Computed values

monoclinic Ge₂O₆Sn [C2/c] was studied in HSE06@PBE, where its calculated band-gap energy equals 4.1 eV.
Within DFT-r2SCAN, rhombohedral Cl₃Cs₂I₃Te [R3m] is found to have a calculated band-gap energy of 2.1 eV.
In the lab, BaZrO3 (Pm-3m) shows a volume of 14.73 Å³/atom (diffraction). cubic barium zirconate [Pm3̄m] was studied in MS2, where its atomic volume equals 15 Å³/atom.
Experiment gives Ag2GeLi (Fm-3m) a volume of 15.82 Å³/atom (diffraction). cubic Ag₂GeLi [Fm3̄m] was studied in DFT-PBE, where its atomic volume equals 17 Å³/atom.
Measurements on OSm (Fm-3m) find a volume of 15.52 Å³/atom (diffraction). rock-salt OSm was studied in LAK, where its atomic volume equals 17 Å³/atom.
VMnFe4 [P-6m2] (+3% biaxial strain in the (0001) plane) was studied in WC (remark: doubtful), where its net spin moment equals 1.3 μ_B/atom.
Within DFT-r2SCAN, CdZn3S2Te2 [Cmm2] (-2% biaxial strain in the (010) plane) is found to have a calculated band-gap energy of 1.1 eV.
alpha-sodium aluminate [R3̄m] was studied in SevenNet-l3i5 (machine-learned potential), where its elastic constant C44 equals 62.89 GPa, its Poisson's ratio ν_H in the Hill approximation equals 0.244, its aggregate compressional wave velocity V_P equals 8.594 km s⁻¹, its isotropic aggregate V_S equals 5.002 km s⁻¹ and its θ_D from elastic constants equals 772.9 K.
As measured, unstrained SiC (3-layer polytype, F-43m) has a highest zone-centre phonon of 795 cm⁻¹ (Raman). Within non-SCC DFTB (tight binding), 2H-SiC [P63mc] (-1.5% uniaxial strain along [0001], other dimensions held) (remark: without LO-TO splitting) is found to have an ω_max(Γ) of 865 cm⁻¹.
Within EAM (force field), hexagonal CuNiPt₂ [P6̄m2] is found to have a bulk modulus K of 191 GPa.
monoclinic AlCdClS₂ [P2/m] (P = 4.5 GPa) was studied in DFT-PBE, where its electron band mass equals 0.27 m_e.
trigonal S₂Se₂TaW [P3m1] was studied in DFT-r2SCAN, where its N(E) within ~0.4 eV of E_F equals 0.318 states/eV per atom.
orthorhombic CdO₂Zn [Pmc2₁] (+0.5% axial strain in the [100] direction) was studied in DFT-PBE, where its atomic volume equals 15 Å³/atom.
orthorhombic O₄SiSn [Pmn2₁] (Pm chemical order, 33% hetero-pairs) was studied in SevenNet-l3i5 (machine-learned potential), where its ΔE vs. Pmn21 order equals 0.000 meV per atom.
In experiments on CoPt (phase not stated), the Young's modulus is 196.13 GPa (tempered after quenching, partly ordered). cubic CoPt [Pm3̄m] was studied in EAM (force field) (remark: doubtful: the cell is unstable against strain in DFT), where its G_H equals 40.97 GPa, its VRH Young's modulus equals 116.1 GPa and its Poisson's ratio ν_H in the Hill approximation equals 0.417.
Within DFT-r2SCAN, NbW2Mo [Pm] is found to have a N(E) within ~0.2 eV of E_F of 0.390 states/eV per atom and a Fermi velocity averaged over the Fermi surface of 7.785 10⁵ m/s.
rhombohedral CPbSnTa [R3m] was studied in PET-OMAD-S (machine-learned potential) (remark: doubtful: it includes the strain energy of another functional's geometry), where its formation energy from the elements equals 0.5 eV/atom.
CsLaO2 [P63/mmc] (on the lattice of CsInO2) was studied in DFT-PBE, where its electron band mass equals 0.48 m_e.
Within DFT-PBE, monoclinic CdCuO₄Zn₂ [Pm] is found to have a calculated band-gap energy of 0.0 eV.
In the lab, FeB (Pnma) shows a volume of 8.23 Å³/atom (300 K, diffraction). Within DFT-PBEsol, FeB [Cmcm] is found to have an atomic volume of 8 Å³/atom.
Within PW91, trigonal Cu₃MgO₄ [P3m1] is found to have a N(E) within ~0.2 eV of E_F of 0.938 states/eV per atom and a largest local spin magnetic moment μ_spin of 0.000 Bohr magnetons.
Within r2SCAN+D3(BJ), monoclinic MoSe₂Te₆W₃ [Pm] ((001) plane strained biaxially by -1.5%) is found to have a N(E) within ~0.4 eV of E_F of 0.221 states/eV per atom, a ΔE vs. the undeformed cell of 6.511 meV per atom and a mean in-plane stress (negative in compression) of -2.912 GPa.
tetragonal O₆Pb₂SnZr [P4mm] was studied in DFT-PBE, where its calculated minimum direct band gap equals 2.638 eV.
Within DFT-PBE, orthorhombic O₆Pb₂SnTi [Pmm2] ((001) plane strained biaxially by -1.6%) is found to have a calculated minimum direct band gap of 2.021 eV.